r²SCAN run on La8IrPt5 [I-4, no. 82] finished: lattice constant a = 9.093 Å, lattice constant c = 9.204 Å
r²SCAN run on LuCo3B2 [P6/mmm, no. 191], zirconium incorporated on the lutetium sublattice, substituted fraction x = 1/6 finished: lattice constant a = 4.913 Å, lattice constant c = 2.969 Å, mean distance from the doped site to its 20 nearest neighbours = 2.858 Å, change in volume per atom = -0.414 %
r²SCAN run on HfCoSi [Pnma, no. 62], aluminum incorporated on the cobalt sublattice, doped with 25% aluminum finished: lattice constant a = 6.401 Å, lattice constant b = 3.803 Å, lattice constant c = 7.247 Å, mean distance from the doped site to its 4 nearest neighbours = 2.523 Å, change in volume per atom = 3.390 %
PBEsol run on Cr3Al4 [I4/mmm, no. 139] finished: lattice constant a = 2.992 Å, lattice constant c = 20.68 Å, density = 4.734 g/cm³, mean distance to the nearest neighbour = 2.520 Å, shortest distance between two atoms = 2.431 Å
r²SCAN run on AgCuGa2Se2Te2 [C2, no. 5], antimony incorporated on the tellurium sublattice, substituted fraction x = 1/10 finished: lattice constant a = 8.382 Å, lattice constant b = 11.66 Å, lattice constant c = 5.935 Å, mean distance from the doped site to its 4 nearest neighbours = 2.600 Å, change in volume per atom = -0.093 %
PBEsol run on YAgS2 [P2/m, no. 10], mercury incorporated on the silver sublattice, substituted fraction x = 1/8 finished: lattice constant a = 6.504 Å, lattice constant b = 4.004 Å, lattice constant c = 6.883 Å, mean distance from the doped site to its 5 nearest neighbours = 2.825 Å, change in volume per atom = 0.420 %
PBEsol run on In2AlTe4 [I-42m], Bi substituting for In, 1 in 8 finished: lattice constant a = 7.089 Å, lattice constant c = 9.373 Å, mean distance from the doped site to its 4 nearest neighbours = 3.082 Å
r²SCAN run on Ag2GaSnSe4 [I-4, no. 82] finished: lattice constant a = 6.084 Å, lattice constant c = 11.87 Å
r²SCAN run on CdIn15P8As6Sb2 [P1] finished: lattice constant a = 8.486 Å, lattice constant b = 8.567 Å, lattice constant c = 14.28 Å
r²SCAN+D3(BJ) run on NbSeI3 [C2/c, no. 15], phosphorus incorporated on the selenium sublattice, substituted fraction x = 1/8 finished: lattice constant a = 7.197 Å, lattice constant b = 13.97 Å, lattice constant c = 13.75 Å, mean distance from the doped site to its 3 nearest neighbours = 2.407 Å, change in volume per atom = 0.315 %
r²SCAN run on In2Ga5P6As [P1, no. 1], aluminum incorporated on the indium sublattice (next to 2 As and 2 P), substituted fraction x = 1/4 finished: lattice constant a = 3.939 Å, lattice constant b = 8.833 Å, lattice constant c = 9.669 Å, mean distance from the doped site to its 4 nearest neighbours = 2.404 Å, change in volume per atom = -1.591 %
r²SCAN run on Cu2OCl2 [Fddd] (remark: doubtful) finished: lattice constant a = 7.564 Å, lattice constant b = 9.606 Å; vs experimental value: a = 7.462, b = 9.603, c = 9.699 Å (diffraction, on the paper's own axes)
r²SCAN run on NbCo4Al [F-43m], Ge substituting for Al, 1 in 4 finished: lattice constant a = 6.688 Å, mean distance from the doped site to its 16 nearest neighbours = 2.812 Å, change in volume per atom = -0.028 %
PBEsol run on LiSrAs [Pnma, no. 62] finished: lattice constant a = 7.552 Å, lattice constant b = 4.486 Å, lattice constant c = 7.999 Å, density = 4.154 g/cm³, mean distance to the nearest neighbour = 2.817 Å, mean distance from As to its 9 nearest neighbours = 2.999 Å; vs experimental value: a = 7.646, b = 4.516, c = 8.04 Å (295 K, diffraction, on the paper's own axes)
r²SCAN run on Sn2TiO4 [P42/mbc, no. 135], silicon incorporated on the titanium sublattice, substituted fraction x = 1/4 finished: lattice constant a = 8.463 Å, lattice constant c = 5.840 Å, mean distance from the doped site to its 6 nearest neighbours = 1.824 Å, change in volume per atom = -3.026 %
r²SCAN+rVV10 run on Ta2NbMoTe8 [Imm2, no. 44], phosphorus incorporated on the tellurium sublattice (site 4 of 4), doped with 12.5% phosphorus finished: lattice constant a = 3.646 Å, lattice constant b = 26.70 Å, lattice constant c = 6.288 Å, mean distance from the doped site to its 3 nearest neighbours = 2.430 Å, change in volume per atom = -3.850 %
rev-vdW-DF2 run on HgS [Pmn21, no. 31], gallium incorporated on the mercury sublattice (4-fold site), substituted fraction x = 1/12 (remark: doubtful: a label or description may not fit the structure that was computed) finished: lattice constant a = 11.43 Å, lattice constant b = 3.963 Å, lattice constant c = 6.221 Å
PBEsol run on Sn2GePb [C2/m, no. 12] finished: lattice constant a = 7.786 Å, lattice constant b = 4.510 Å, lattice constant c = 15.31 Å, density = 6.484 g/cm³, mean distance to the nearest neighbour = 2.736 Å, mean distance from Pb to its 4 nearest neighbours = 2.919 Å
r²SCAN run on ZnSeO3 [Pnma, no. 62] finished: lattice constant a = 5.929 Å, lattice constant b = 7.660 Å, lattice constant c = 5.046 Å; vs experimental value: a = 5.921, b = 7.665, c = 5.038 Å (295 K, powder XRD, on the paper's own axes)
r²SCAN run on ordered PbSn2S1.5Se1.5 [P-3m1, no. 164] finished: lattice constant a = 4.217 Å, lattice constant c = 20.68 Å, density = 6.374 g/cm³, mean distance to the nearest neighbour = 2.953 Å, shortest distance between two atoms = 2.922 Å
r²SCAN run on CsCl-type TiRu, manganese incorporated on the titanium sublattice, doped with 12.5% manganese finished: lattice constant a = 3.061 Å, mean distance from the doped site to its 8 nearest neighbours = 2.668 Å, change in volume per atom = -0.514 %
r²SCAN run on Ti3VAl2C2 [P-3m1, no. 164], tantalum incorporated on the titanium sublattice (site 3 of 3), doped with 5.56% tantalum finished: lattice constant a = 3.009 Å, lattice constant c = 27.14 Å, mean distance from the doped site to its 3 nearest neighbours = 2.128 Å, change in volume per atom = 0.164 %
r²SCAN run on Al3PSb2 [Pm, no. 6], tellurium incorporated on the antimony sublattice (site 4 of 4), substituted fraction x = 1/16 finished: lattice constant a = 7.285 Å, lattice constant b = 4.208 Å, lattice constant c = 10.23 Å, mean distance from the doped site to its 4 nearest neighbours = 2.755 Å, change in volume per atom = -0.086 %
r²SCAN+D3(BJ) run on ZrSnS2Se2 [P3m1, no. 156], antimony incorporated on the sulfur sublattice (next to 3 Zr), substituted fraction x = 1/8 finished: lattice constant a = 3.758 Å, lattice constant c = 11.90 Å, mean distance from the doped site to its 3 nearest neighbours = 2.916 Å, change in volume per atom = -0.306 %